First-principles data

crystal	space group	system	method	remark	highest phonon wavenumber at q = 0 (without LO–TO splitting) [cm^-1]	experiment
rock-salt calcium selenide	-	-	PBE	without LO-TO splitting	170	highest zone-centre phonon 168 cm⁻¹ (single crystal, infrared reflection)
ordered CsSn₀.₅Ge₀.₅Br₃	P4/mmm	-	PET-MAD-S 1.6 (machine-learned potential)	without LO-TO splitting	157	-
ordered Ga₀.₅Al₀.₅N	P3m1	-	MACE-MPA-0 (machine-learned potential)	without LO-TO splitting	698	-
hexagonal nickel(II) sulfide	-	uniaxially strained by +1% along [11̄00]	PBEsol	without LO-TO splitting	290	unstrained NiS (R3m): highest zone-centre phonon 370 cm⁻¹ (Raman)